Relaxed structures from a DFT study of Ce on B's site in BAs (F-43m)

They can include metastable forms and reference structures, such as a clean host or a free molecule. Learned potentials proposed many of the starting structures, and made any amorphous part.

A periodic cell (As64B63Ce, atomic moments summing to 0.9 μB), relaxed in r2SCAN with forces of up to 0.18 eV/Å left:
128
Lattice="-9.5689 0 9.5689 0 9.5689 9.5689 -9.5689 9.5689 0" pbc="T T T"
B -4.772 4.774 0.003
Ce -9.254 8.918 0.659
B -4.787 2.401 2.398
B -7.172 4.788 2.402
B -2.461 0.065 2.474
B -9.585 7.062 2.522
As -3.592 3.604 3.589
As -5.985 5.994 3.589
As -8.381 8.395 3.63
As -10.75 10.797 3.6
B -4.798 0.029 4.803
B -7.178 2.406 4.78
B -2.397 2.411 4.79
B -9.568 4.736 4.846
B -4.787 4.799 4.786
B -11.976 7.182 4.817
B -7.173 7.182 4.793
B -9.583 9.588 4.808
B -4.773 9.58 4.808
B -7.179 11.98 4.803
As -5.985 3.605 5.979
As -8.38 5.986 5.988
As -3.592 5.995 5.981
As -10.775 8.381 5.998
As -5.98 8.382 5.99
As -13.159 10.783 5.984
As -8.373 10.778 5.995
As -10.767 13.17 5.983
B -7.096 0.035 7.082
B -9.57 2.365 7.22
B -4.78 2.412 7.172
B -11.956 4.777 7.196
B -7.179 4.805 7.177
B -2.396 4.794 7.174
B -14.35 7.184 7.182
B -9.572 7.187 7.186
B -4.788 7.187 7.184
B -11.969 9.584 7.183
B -7.177 9.576 7.187
B -9.576 11.97 7.182
B -4.771 11.961 7.191
B -7.179 14.351 7.173
As -8.371 3.611 8.371
As -10.767 5.989 8.383
As -5.984 5.989 8.375
As -13.161 8.385 8.377
As -8.375 8.381 8.38
As -3.587 8.385 8.37
As -15.547 10.79 8.365
As -10.77 10.774 8.377
As -5.975 10.769 8.383
As -13.159 13.169 8.37
As -8.371 13.156 8.373
As -10.751 15.553 8.36
B -2.464 7.109 9.522
B -11.94 2.386 9.569
B -7.097 2.504 9.551
B -9.566 4.801 9.577
B -4.8 4.779 9.555
B -11.966 7.19 9.574
B -7.177 7.188 9.573
B -14.357 9.594 9.559
B -9.573 9.579 9.573
B -4.78 9.573 9.581
B -11.968 11.969 9.568
B -7.177 11.965 9.576
B -9.582 14.342 9.564
As -15.567 8.411 10.742
As -13.213 15.498 10.744
As -10.773 3.617 10.772
As -13.17 5.998 10.765
As -8.372 5.995 10.771
As -10.769 8.383 10.77
As -5.983 8.381 10.772
As -13.161 10.778 10.767
As -8.374 10.772 10.77
As -3.586 10.783 10.768
As -15.509 13.207 10.766
As -10.775 13.154 10.771
As -5.979 13.161 10.77
As -8.38 15.519 10.758
As -17.75 11.14 10.948
As -11.355 17.434 11.288
B -9.572 2.519 12.044
B -11.971 4.809 11.963
B -7.171 4.807 11.969
B -14.377 7.198 11.956
B -9.571 7.189 11.965
B -4.792 7.188 11.966
B -16.719 9.646 12.003
B -11.966 9.58 11.962
B -7.176 9.58 11.965
B -14.35 11.972 11.969
B -9.572 11.966 11.965
B -11.976 14.335 11.972
As -10.769 5.994 13.159
As -13.169 8.388 13.155
As -8.372 8.383 13.158
As -15.523 10.784 13.198
As -10.767 10.772 13.164
As -5.984 10.778 13.163
As -13.157 13.15 13.177
As -17.941 13.22 13.208
As -8.379 13.161 13.166
As -15.543 15.562 13.162
As -13.21 17.98 13.222
As -10.781 15.468 13.254
B -11.971 7.19 14.344
B -7.171 7.186 14.347
B -9.576 4.797 14.356
B -9.566 9.577 14.352
B -11.956 11.957 14.376
B -14.351 14.359 14.364
As -10.773 8.382 15.536
As -8.371 10.782 15.544
As -17.943 15.515 15.501
As -15.508 17.958 15.515
As -13.142 10.758 15.572
As -10.755 13.125 15.597
As -15.538 13.158 15.565
As -13.156 15.547 15.572
B -9.575 7.108 16.635
B -11.941 9.584 16.767
As -17.745 17.768 17.577
As -15.523 15.523 17.94
As -10.723 10.717 18.004
As -13.141 13.149 17.963
B -16.718 16.718 19.077

A periodic cell (As64B63Ce, charge +2, atomic moments summing to 0.9 μB), relaxed in r2SCAN with forces of up to 0.14 eV/Å left:
128
Lattice="-9.5689 0 9.5689 0 9.5689 9.5689 -9.5689 9.5689 0" pbc="T T T"
B -4.782 4.782 0.012
Ce -9.66 9.648 0.864
B -4.782 2.385 2.4
B -2.385 4.783 2.398
As -3.589 3.59 3.58
As -5.98 5.98 3.576
As -8.396 8.396 3.599
As -10.75 10.749 3.625
B -4.819 0.011 4.824
B -7.174 2.393 4.78
B -2.405 2.402 4.782
B -9.556 4.76 4.812
B -4.785 4.787 4.777
B -0.01 4.815 4.82
B -11.973 7.163 4.827
B -7.175 7.173 4.766
B -9.569 9.567 4.824
B -4.762 9.555 4.811
B -7.166 11.971 4.826
As -5.978 3.591 5.969
As -8.375 5.991 5.974
As -3.59 5.979 5.969
As -10.771 8.365 6.007
As -5.992 8.374 5.974
As -13.154 10.76 5.984
As -8.368 10.769 6.008
As -10.76 13.152 5.981
B -9.556 2.413 7.145
B -2.414 9.554 7.14
B -7.175 0.006 7.171
B -4.772 2.402 7.161
B -11.956 4.775 7.198
B -7.169 4.802 7.155
B -2.398 4.774 7.159
B -14.361 7.181 7.198
B -9.564 7.175 7.188
B -4.799 7.171 7.155
B -0.006 7.171 7.165
B -11.962 9.573 7.189
B -7.175 9.563 7.188
B -9.574 11.962 7.189
B -4.776 11.956 7.199
B -7.181 14.361 7.2
As -8.368 3.619 8.345
As -3.616 8.37 8.347
As -15.52 10.765 8.35
As -10.762 5.982 8.383
As -5.987 5.99 8.36
As -13.154 8.373 8.383
As -8.372 8.371 8.382
As -10.764 10.764 8.383
As -5.982 10.762 8.384
As -13.148 13.152 8.363
As -8.374 13.154 8.384
As -10.763 15.523 8.351
B -7.055 2.513 9.472
B -4.785 4.787 9.52
B -2.508 7.06 9.475
B -9.551 4.793 9.569
B -11.955 7.18 9.578
B -7.175 7.176 9.572
B -14.342 9.583 9.571
B -9.568 9.568 9.577
B -4.792 9.552 9.57
B -11.961 11.962 9.571
B -7.18 11.955 9.578
B -9.583 14.343 9.572
As -10.746 3.597 10.757
As -13.151 5.981 10.766
As -8.369 5.989 10.773
As -15.536 8.38 10.754
As -10.762 8.375 10.774
As -5.989 8.369 10.773
As -3.595 10.746 10.758
As -13.148 10.769 10.773
As -8.375 10.762 10.774
As -10.768 13.148 10.773
As -15.475 13.234 10.769
As -5.981 13.15 10.766
As -13.232 15.478 10.766
As -8.379 15.536 10.754
As -17.423 11.275 11.105
As -11.284 17.414 11.125
B -7.17 4.809 11.977
B -14.349 7.181 11.965
B -9.566 7.18 11.968
B -4.81 7.168 11.976
B -16.666 9.59 12.01
B -11.958 9.571 11.968
B -7.18 9.567 11.968
B -19.103 12.045 12.03
B -14.33 11.97 11.973
B -9.571 11.957 11.968
B -11.972 14.329 11.972
B -7.179 14.349 11.965
B -9.588 16.665 12.014
B -12.048 19.104 12.036
As -10.762 5.984 13.16
As -13.152 8.373 13.159
As -8.374 8.374 13.166
As -15.488 10.783 13.232
As -10.764 10.764 13.165
As -5.985 10.761 13.162
As -17.923 13.224 13.242
As -13.152 13.151 13.185
As -8.373 13.152 13.16
As -10.783 15.486 13.233
As -15.558 15.557 13.188
As -13.23 17.921 13.247
B -11.962 7.173 14.347
B -9.569 9.569 14.355
B -11.954 11.954 14.368
B -14.355 14.353 14.374
B -16.754 16.755 14.374
As -10.766 8.366 15.539
As -8.366 10.766 15.541
As -13.163 10.764 15.554
As -15.54 13.165 15.587
As -10.763 13.16 15.556
As -13.167 15.538 15.587
As -17.943 15.554 15.568
As -15.558 17.946 15.572
As -10.808 10.805 17.816
As -17.928 17.925 17.891
As -13.156 13.156 17.965
As -15.545 15.545 17.964
B -11.947 11.948 19.128
B -16.749 16.751 19.13

A periodic cell (As27B26Ce, charge +2, atomic moments summing to 0.9 μB), relaxed in r2SCAN with forces of up to 0.42 eV/Å left:
54
Lattice="-7.1767 0 7.1767 0 7.1767 7.1767 -7.1767 7.1767 0" pbc="T T T"
B -2.445 0.174 2.445
B -4.763 2.49 2.393
B -7.14 4.817 2.446
As -3.559 3.664 3.591
As -5.948 6.045 3.598
As -8.343 8.428 3.598
B -4.723 0.194 4.726
B -7.121 2.497 4.763
B -2.378 2.454 4.779
B -9.54 4.814 4.807
B -4.746 4.843 4.798
B -7.168 7.211 4.79
As -5.943 3.648 5.98
As -8.35 6.016 5.982
As -3.56 6.048 6.004
As -10.729 8.446 5.991
As -5.961 8.396 5.973
As -8.338 10.77 5.993
Ce -7.431 13.521 6.974
B -4.816 2.391 7.171
B -9.552 2.466 7.201
B -11.885 4.808 7.189
B -7.154 4.825 7.177
B -9.546 7.215 7.169
B -4.77 7.224 7.195
B -7.152 9.584 7.183
B -9.641 11.916 7.221
As -13.145 8.348 8.334
As -5.99 10.826 8.348
As -8.342 3.633 8.374
As -10.728 6.032 8.377
As -5.963 6.017 8.367
As -8.355 8.398 8.371
As -3.599 8.457 8.355
As -10.826 10.7 8.377
As -8.857 12.854 8.905
B -7.167 2.37 9.514
B -9.529 4.829 9.577
B -4.8 4.788 9.552
B -11.932 7.217 9.57
B -7.141 7.224 9.565
B -9.555 9.575 9.579
As -5.974 8.469 10.722
As -13.145 10.694 10.684
As -8.324 6.035 10.765
As -10.74 8.378 10.768
As -8.357 10.771 10.778
As -10.776 13.179 10.773
B -14.276 11.918 11.857
B -9.514 7.25 11.985
B -11.939 9.576 11.957
As -12.641 12.882 12.677
As -8.38 8.605 13.08
As -10.733 10.761 13.157

A periodic cell (As27B26Ce, charge +2, atomic moments summing to 0.9 μB), relaxed in r2SCAN with forces of up to 0.29 eV/Å left:
54
Lattice="-7.1767 0 7.1767 0 7.1767 7.1767 -7.1767 7.1767 0" pbc="T T T"
B -4.82 7.167 2.346
B -4.724 2.404 2.395
B -7.049 4.725 2.437
B -9.57 7.212 2.436
As -3.543 3.602 3.592
As -5.955 5.992 3.593
As -8.34 8.38 3.598
B -7.03 2.447 4.719
B -11.866 7.228 4.745
B -9.549 4.785 4.805
B -4.756 4.778 4.779
B -7.167 7.165 4.791
B -9.54 9.588 4.796
B -4.793 9.565 4.784
As -5.94 3.599 5.992
As -8.359 5.982 5.986
As -3.608 5.994 5.991
As -10.726 8.39 5.984
As -5.975 8.367 5.975
As -8.33 10.762 6.008
Ce -0.782 6.777 6.945
B -9.565 2.442 7.199
B -11.899 4.771 7.201
B -7.162 4.786 7.174
B -9.55 7.176 7.181
B -4.788 7.18 7.188
B -12 9.503 7.17
B -7.15 9.556 7.196
B -9.653 11.854 7.22
As -13.212 8.331 8.328
As -8.341 3.598 8.38
As -10.741 5.987 8.379
As -5.975 5.977 8.373
As -8.36 8.368 8.372
As -3.562 8.358 8.352
As -10.86 10.663 8.379
As -5.933 10.745 8.352
As -8.755 12.655 8.917
B -9.544 4.798 9.58
B -7.149 7.191 9.566
B -9.579 9.534 9.562
B -14.335 9.56 9.566
B -11.975 11.95 9.576
As -10.841 8.361 10.697
As -5.917 8.368 10.725
As -8.337 6.006 10.764
As -8.352 10.735 10.77
As -13.165 10.755 10.76
As -10.773 13.149 10.777
B -9.619 7.233 11.878
B -14.293 11.979 11.971
As -8.627 8.821 12.747
As -12.891 13.097 13.028
As -10.774 10.764 13.155

A periodic cell (As27B26Ce, charge +2, net moment 1 μB), relaxed in HSE06 with forces of up to 0.24 eV/Å left:
54
Lattice="-7.1767 0 7.1767 0 7.1767 7.1767 -7.1767 7.1767 0" pbc="T T T"
Ce -7.194 7.208 0.938
As -3.586 3.592 3.521
As -6.006 6.011 3.546
As -8.346 8.352 3.557
B -2.386 2.394 4.709
B -4.789 4.791 4.704
B -9.572 4.779 4.794
B -7.174 7.179 4.779
As -5.993 3.631 5.907
As -3.632 5.998 5.903
As -10.719 8.361 5.907
As -8.357 10.731 5.911
As -8.37 5.983 5.961
As -5.978 8.376 5.961
B -4.717 2.458 6.975
B -2.46 4.726 6.975
B -7.161 4.797 7.153
B -9.557 7.19 7.154
B -4.792 7.169 7.153
B -7.186 9.562 7.154
As -8.36 3.599 8.323
As -10.754 5.99 8.323
As -3.592 8.366 8.323
As -5.984 10.76 8.321
As -5.984 5.99 8.352
As -8.364 8.369 8.352
As -10.764 10.768 8.445
As -12.615 8.916 8.64
As -8.911 12.617 8.64
B -9.56 4.792 9.536
B -4.786 9.567 9.536
B -7.141 2.483 9.585
B -4.822 4.828 9.603
B -2.471 7.148 9.585
B -11.883 7.208 9.574
B -7.174 7.18 9.553
B -9.527 9.532 9.6
B -7.205 11.883 9.574
As -8.371 5.982 10.731
As -5.976 8.376 10.73
As -10.714 8.37 10.816
As -8.362 10.716 10.818
As -13.163 10.826 10.826
As -10.816 13.166 10.823
B -9.55 7.161 11.94
B -4.805 7.198 11.95
B -7.156 9.547 11.947
B -7.191 4.819 11.957
B -11.952 9.58 11.971
As -8.381 8.374 13.069
As -13.15 13.169 13.094
As -10.761 10.767 13.165
B -9.551 9.556 14.308
B -11.968 11.976 14.309

A periodic cell (As27B26Ce, charge +1, net moment 2 μB), relaxed in HSE06 with forces of up to 0.57 eV/Å left:
54
Lattice="-7.1767 0 7.1767 0 7.1767 7.1767 -7.1767 7.1767 0" pbc="T T T"
Ce -7.206 7.183 0.917
As -3.587 3.59 3.523
As -5.995 5.997 3.557
As -8.356 8.362 3.564
B -2.392 2.399 4.724
B -4.783 4.784 4.721
B -7.173 7.179 4.777
As -5.999 3.608 5.903
As -3.608 6.002 5.9
As -10.743 8.357 5.903
As -8.351 10.752 5.905
As -8.375 5.979 5.95
As -5.974 8.38 5.951
B -4.749 2.43 6.988
B -2.423 4.76 6.986
B -7.165 4.79 7.143
B -9.565 7.188 7.143
B -4.785 7.17 7.143
B -7.184 9.569 7.143
As -8.363 3.591 8.316
As -10.762 5.987 8.316
As -5.981 5.986 8.336
As -8.368 8.372 8.335
As -3.589 8.369 8.319
As -5.983 10.765 8.317
As -10.762 10.77 8.356
As -12.591 8.94 8.728
As -8.934 12.595 8.729
B -9.563 4.789 9.528
B -7.175 7.179 9.535
B -4.787 9.567 9.529
B -7.167 2.47 9.593
B -4.806 4.811 9.565
B -11.893 7.182 9.585
B -2.463 7.176 9.591
B -9.543 9.548 9.563
B -7.177 11.89 9.586
As -8.37 5.982 10.72
As -5.979 8.373 10.721
As -10.711 8.365 10.788
As -8.357 10.711 10.791
As -13.166 10.826 10.795
As -10.819 13.171 10.795
B -7.177 4.812 11.939
B -9.552 7.173 11.925
B -4.804 7.183 11.936
B -7.171 9.548 11.935
B -11.952 9.579 11.95
B -9.572 11.955 11.949
As -8.384 8.373 13.058
As -10.761 10.766 13.145
As -13.15 13.163 13.077
B -9.557 9.558 14.293
B -11.967 11.971 14.294

A periodic cell (As27B26Ce, net moment 1 μB), relaxed in HSE06:
54
Lattice="-7.1767 0 7.1767 0 7.1767 7.1767 -7.1767 7.1767 0" pbc="T T T"
Ce -7.211 7.209 0.882
As -3.586 3.591 3.531
As -5.983 5.985 3.568
As -8.369 8.375 3.578
B -2.4 2.406 4.747
B -4.776 4.778 4.742
B -7.174 7.178 4.777
As -6.002 3.587 5.907
As -3.585 6.004 5.906
As -10.767 8.355 5.91
As -8.349 10.773 5.911
As -8.378 5.975 5.952
As -5.971 8.382 5.951
B -4.771 2.413 7.013
B -2.405 4.774 7.013
B -7.164 4.783 7.139
B -9.571 7.188 7.14
B -4.778 7.168 7.139
B -7.184 9.574 7.14
As -8.364 3.585 8.317
As -10.767 5.985 8.319
As -5.977 5.981 8.332
As -8.372 8.376 8.332
As -3.58 8.368 8.319
As -10.764 10.768 8.269
As -5.981 10.77 8.318
As -12.575 8.956 8.813
As -8.952 12.575 8.815
B -9.563 4.788 9.528
B -4.79 4.794 9.534
B -7.174 7.179 9.526
B -9.56 9.564 9.531
B -4.784 9.567 9.528
B -7.188 2.465 9.607
B -11.898 7.16 9.596
B -2.456 7.193 9.606
B -7.157 11.896 9.597
As -8.367 5.984 10.719
As -5.98 8.371 10.719
As -10.709 8.364 10.77
As -8.359 10.709 10.771
As -13.165 10.829 10.779
As -10.822 13.167 10.779
B -7.165 4.808 11.934
B -9.556 7.185 11.918
B -4.8 7.17 11.93
B -11.952 9.577 11.942
B -7.181 9.556 11.922
B -9.571 11.954 11.943
As -8.386 8.382 13.041
As -10.762 10.766 13.135
As -13.148 13.161 13.071
B -9.558 9.562 14.286
B -11.963 11.968 14.289

A periodic cell (As27B26Ce, charge -1, net moment 2 μB), relaxed in HSE06 with forces of up to 0.14 eV/Å left:
54
Lattice="-7.1767 0 7.1767 0 7.1767 7.1767 -7.1767 7.1767 0" pbc="T T T"
Ce -7.239 7.223 0.921
B -0.026 2.452 2.445
B -7.138 4.744 2.424
As -3.586 3.59 3.53
As -5.973 5.984 3.569
As -8.37 8.379 3.588
B -2.404 2.399 4.748
B -4.768 4.787 4.744
B -7.17 7.176 4.783
As -5.998 3.587 5.904
As -8.369 5.973 5.949
As -3.583 6.009 5.899
As -10.768 8.351 5.904
As -8.351 10.776 5.91
As -5.977 8.383 5.952
B -4.759 2.415 7.002
B -2.412 4.782 7.007
B -7.162 4.779 7.145
B -9.568 7.184 7.135
B -4.776 7.173 7.136
B -7.186 9.578 7.146
As -8.361 3.583 8.323
As -10.765 5.981 8.316
As -5.978 5.977 8.327
As -8.367 8.379 8.325
As -3.58 8.369 8.32
As -10.767 10.767 8.265
As -5.98 10.774 8.323
As -12.573 8.952 8.794
As -8.976 12.558 8.816
B -9.562 4.787 9.524
B -4.788 4.788 9.529
B -7.174 7.177 9.521
B -9.559 9.568 9.522
B -4.782 9.568 9.525
B -11.887 7.16 9.59
B -2.47 7.189 9.609
As -8.363 5.984 10.717
As -5.98 8.368 10.717
As -10.707 8.368 10.76
As -8.351 10.72 10.763
As -13.171 10.82 10.776
As -10.829 13.162 10.78
B -7.164 4.808 11.941
B -9.556 7.19 11.912
B -4.807 7.164 11.937
B -11.946 9.575 11.94
B -7.18 9.557 11.922
B -9.574 11.954 11.943
As -8.379 8.38 13.042
As -10.759 10.763 13.13
As -13.162 13.167 13.097
B -9.559 9.559 14.287
B -11.957 11.965 14.29

A periodic cell (As27B26Ce, charge -3), relaxed in HSE06 with forces of up to 0.34 eV/Å left:
54
Lattice="-7.1767 0 7.1767 0 7.1767 7.1767 -7.1767 7.1767 0" pbc="T T T"
Ce -6.436 6.432 0.104
B -2.467 0.083 2.46
B -0.081 2.474 2.451
As -6.029 6.03 3.548
As -3.616 3.621 3.574
As -8.427 8.426 3.603
B -4.733 0.079 4.809
B -2.443 2.436 4.833
B -0.088 4.734 4.805
B -9.541 4.787 4.772
B -4.83 4.825 4.758
B -7.208 7.217 4.771
B -4.797 9.555 4.765
As -6.005 3.619 5.963
As -8.39 6.007 5.966
As -3.617 6.01 5.961
As -10.799 8.408 6.015
As -6.012 8.397 5.958
As -8.415 10.8 6.012
B -4.784 2.482 7.202
B -11.767 4.63 7.158
B -7.195 4.817 7.178
B -2.485 4.785 7.202
B -9.572 7.216 7.187
B -4.82 7.202 7.177
B -7.215 9.575 7.184
As -10.751 6.006 8.325
As -6.01 10.769 8.312
As -8.403 3.604 8.353
As -6.001 6.001 8.37
As -8.379 8.381 8.371
As -3.6 8.404 8.351
As -10.805 10.799 8.371
As -13.109 8.673 8.521
As -8.664 13.111 8.517
B -9.589 4.813 9.573
B -4.825 4.809 9.58
B -11.976 7.235 9.564
B -7.184 7.19 9.594
B -9.584 9.585 9.554
B -4.815 9.599 9.552
B -7.242 11.975 9.564
As -10.759 8.361 10.749
As -8.358 10.757 10.743
As -8.383 5.975 10.776
As -5.978 8.385 10.769
As -13.231 10.76 10.753
As -10.754 13.218 10.761
B -9.565 7.205 11.961
B -7.199 9.573 11.958
As -12.537 12.524 12.488
As -8.28 8.287 13.149
As -10.636 10.652 13.128
B -9.478 9.49 14.333

A periodic cell (As27B26Ce, charge -2, net moment 1 μB), relaxed in HSE06 with forces of up to 0.12 eV/Å left:
54
Lattice="-7.1767 0 7.1767 0 7.1767 7.1767 -7.1767 7.1767 0" pbc="T T T"
Ce -6.434 6.446 0.139
B -2.459 0.08 2.449
B -0.079 2.469 2.451
As -3.617 3.617 3.569
As -6.029 6.029 3.551
As -8.421 8.425 3.597
B -4.721 0.088 4.798
B -2.437 2.437 4.828
B -0.092 4.732 4.805
B -9.548 4.787 4.766
B -4.824 4.823 4.76
B -7.211 7.213 4.776
B -4.788 9.553 4.768
As -6.009 3.616 5.96
As -8.39 6.009 5.966
As -3.616 6.007 5.96
As -10.795 8.413 6.011
As -6.008 8.392 5.965
As -8.413 10.795 6.009
B -4.786 2.48 7.196
B -7.199 4.812 7.177
B -2.478 4.783 7.194
B -9.571 7.219 7.184
B -4.81 7.2 7.176
B -7.22 9.571 7.183
As -10.761 6.015 8.32
As -6.016 10.764 8.314
As -8.403 3.604 8.354
As -5.999 6 8.372
As -8.378 8.38 8.372
As -3.6 8.404 8.352
As -10.799 10.799 8.362
As -13.104 8.665 8.522
As -8.655 13.099 8.517
B -9.596 4.814 9.558
B -4.809 4.81 9.584
B -11.972 7.237 9.571
B -7.186 7.186 9.6
B -9.584 9.585 9.56
B -4.812 9.6 9.552
B -7.237 11.969 9.57
As -8.355 10.757 10.749
As -8.388 5.979 10.774
As -10.759 8.359 10.751
As -5.976 8.387 10.772
As -13.228 10.762 10.761
As -10.751 13.226 10.754
B -9.57 7.203 11.96
B -7.202 9.565 11.961
As -12.552 12.56 12.495
As -8.287 8.28 13.148
As -10.655 10.659 13.128
B -9.487 9.492 14.327
B -11.795 11.805 14.331

A periodic cell (As27B26Ce, charge +1), relaxed in HSE06:
54
Lattice="-7.1767 0 7.1767 0 7.1767 7.1767 -7.1767 7.1767 0" pbc="T T T"
Ce -7.248 7.249 0.846
As -3.586 3.589 3.534
As -5.996 5.997 3.563
As -8.355 8.361 3.581
B -2.396 2.402 4.744
B -4.78 4.781 4.736
B -7.172 7.176 4.786
As -6.003 3.598 5.912
As -3.597 6.005 5.909
As -10.755 8.352 5.917
As -8.347 10.761 5.918
As -8.377 5.974 5.953
As -5.969 8.381 5.953
B -4.748 2.436 7.023
B -2.432 4.75 7.024
B -7.166 4.787 7.144
B -9.566 7.183 7.145
B -4.781 7.17 7.144
B -7.18 9.568 7.145
As -8.361 3.587 8.318
As -10.76 5.981 8.32
As -5.98 5.984 8.333
As -8.368 8.37 8.332
As -3.582 8.366 8.319
As -10.766 10.769 8.293
As -5.979 10.763 8.319
As -12.638 8.884 8.737
As -8.881 12.643 8.736
B -9.562 4.783 9.535
B -4.795 4.799 9.541
B -7.174 7.177 9.532
B -9.556 9.56 9.534
B -4.78 9.566 9.535
B -7.171 2.471 9.609
B -11.892 7.168 9.594
B -2.462 7.178 9.61
B -7.168 11.89 9.594
As -8.366 5.981 10.72
As -5.977 8.37 10.719
As -10.712 8.37 10.775
As -8.365 10.713 10.775
As -13.157 10.828 10.791
As -10.822 13.16 10.791
B -7.171 4.812 11.941
B -9.558 7.175 11.914
B -4.804 7.177 11.937
B -11.95 9.576 11.947
B -7.172 9.558 11.918
B -9.57 11.953 11.946
As -8.388 8.385 13.026
As -10.76 10.764 13.14
As -13.157 13.169 13.087
B -9.554 9.557 14.293
B -11.965 11.968 14.298

A periodic cell (As27B26Ce, charge +1), relaxed in HSE06:
54
Lattice="-7.1767 0 7.1767 0 7.1767 7.1767 -7.1767 7.1767 0" pbc="T T T"
Ce -7.218 7.217 0.899
As -3.586 3.59 3.525
As -5.995 5.997 3.556
As -8.359 8.363 3.571
B -2.394 2.401 4.731
B -4.782 4.783 4.723
B -7.173 7.178 4.779
As -6 3.605 5.904
As -3.605 6.002 5.902
As -10.748 8.356 5.908
As -8.351 10.756 5.91
As -8.375 5.977 5.953
As -5.973 8.379 5.953
B -4.748 2.433 6.997
B -2.431 4.753 6.997
B -7.164 4.788 7.143
B -9.565 7.187 7.143
B -4.783 7.168 7.143
B -7.184 9.569 7.143
As -8.362 3.59 8.318
As -10.761 5.985 8.318
As -5.98 5.985 8.336
As -8.368 8.372 8.335
As -3.584 8.366 8.319
As -10.764 10.768 8.335
As -5.981 10.765 8.316
As -12.602 8.928 8.729
As -8.924 12.603 8.731
B -9.561 4.788 9.53
B -7.174 7.178 9.533
B -4.784 9.566 9.53
B -7.167 2.471 9.6
B -4.803 4.806 9.557
B -11.893 7.179 9.585
B -2.464 7.171 9.601
B -9.548 9.552 9.552
B -7.177 11.891 9.586
As -8.367 5.982 10.72
As -5.978 8.372 10.72
As -10.712 8.369 10.784
As -8.364 10.711 10.786
As -13.16 10.828 10.797
As -10.822 13.163 10.796
B -7.175 4.814 11.942
B -9.555 7.173 11.92
B -4.804 7.181 11.936
B -7.17 9.553 11.925
B -11.951 9.577 11.951
B -9.571 11.954 11.951
As -8.385 8.379 13.043
As -10.76 10.765 13.144
As -13.151 13.166 13.085
B -9.553 9.557 14.292
B -11.964 11.97 14.296

A periodic cell (As27B26Ce, charge +2, net moment 1 μB), relaxed in DD-RSH-CAM with forces of up to 0.20 eV/Å left:
54
Lattice="-7.1767 0 7.1767 0 7.1767 7.1767 -7.1767 7.1767 0" pbc="T T T"
Ce -7.196 7.209 0.941
As -3.586 3.591 3.52
As -6.006 6.011 3.545
As -8.346 8.352 3.557
B -2.386 2.394 4.708
B -4.79 4.792 4.703
B -9.572 4.779 4.795
B -7.174 7.179 4.78
As -5.993 3.633 5.906
As -3.634 5.999 5.902
As -10.718 8.361 5.906
As -8.357 10.729 5.91
As -8.37 5.983 5.96
As -5.978 8.376 5.96
B -4.718 2.457 6.971
B -2.459 4.728 6.97
B -7.162 4.797 7.153
B -9.557 7.189 7.154
B -4.791 7.17 7.153
B -7.186 9.562 7.154
As -8.36 3.598 8.322
As -10.756 5.99 8.323
As -3.591 8.366 8.323
As -5.984 10.76 8.321
As -5.984 5.99 8.351
As -8.364 8.369 8.351
As -10.763 10.769 8.453
As -12.606 8.927 8.648
As -8.92 12.608 8.647
B -9.561 4.791 9.535
B -4.786 9.566 9.535
B -7.142 2.481 9.585
B -4.825 4.83 9.606
B -2.469 7.149 9.584
B -11.885 7.207 9.573
B -7.174 7.18 9.552
B -9.524 9.53 9.602
B -7.203 11.886 9.573
As -8.371 5.981 10.728
As -5.975 8.376 10.728
As -10.715 8.369 10.816
As -8.361 10.717 10.818
As -13.164 10.825 10.827
As -10.816 13.167 10.824
B -9.549 7.159 11.939
B -7.154 9.547 11.946
B -7.193 4.819 11.957
B -4.806 7.199 11.95
B -11.952 9.58 11.972
As -8.383 8.376 13.064
As -13.15 13.167 13.092
As -10.761 10.767 13.166
B -9.55 9.555 14.307
B -11.969 11.976 14.309

A periodic cell (As27B26Ce, charge +1, net moment 2 μB), relaxed in DD-RSH-CAM:
54
Lattice="-7.1767 0 7.1767 0 7.1767 7.1767 -7.1767 7.1767 0" pbc="T T T"
Ce -7.194 7.197 0.914
As -3.587 3.591 3.522
As -5.993 5.996 3.557
As -8.359 8.364 3.564
B -2.394 2.4 4.725
B -4.782 4.783 4.721
B -7.175 7.178 4.776
As -5.999 3.608 5.902
As -3.608 6.001 5.9
As -10.743 8.357 5.902
As -8.352 10.751 5.905
As -8.375 5.978 5.952
As -5.975 8.379 5.952
B -4.749 2.429 6.984
B -2.426 4.755 6.984
B -7.164 4.789 7.143
B -9.566 7.188 7.143
B -4.784 7.169 7.143
B -7.185 9.569 7.143
As -8.363 3.591 8.317
As -10.763 5.988 8.318
As -5.981 5.985 8.337
As -8.369 8.372 8.336
As -3.586 8.367 8.318
As -5.984 10.765 8.316
As -10.764 10.768 8.361
As -12.586 8.947 8.73
As -8.941 12.586 8.731
B -9.563 4.79 9.527
B -7.175 7.179 9.534
B -4.786 9.567 9.527
B -7.17 2.47 9.593
B -4.807 4.811 9.566
B -11.893 7.181 9.585
B -2.461 7.174 9.593
B -9.543 9.547 9.564
B -7.178 11.891 9.585
As -8.37 5.982 10.719
As -5.979 8.374 10.719
As -10.711 8.366 10.789
As -8.361 10.711 10.791
As -13.165 10.826 10.797
As -10.819 13.167 10.795
B -7.179 4.812 11.939
B -9.552 7.172 11.925
B -4.803 7.184 11.933
B -7.169 9.55 11.932
B -11.953 9.578 11.952
B -9.572 11.955 11.952
As -8.383 8.376 13.055
As -10.762 10.766 13.146
As -13.15 13.164 13.074
B -9.555 9.558 14.294
B -11.968 11.973 14.295
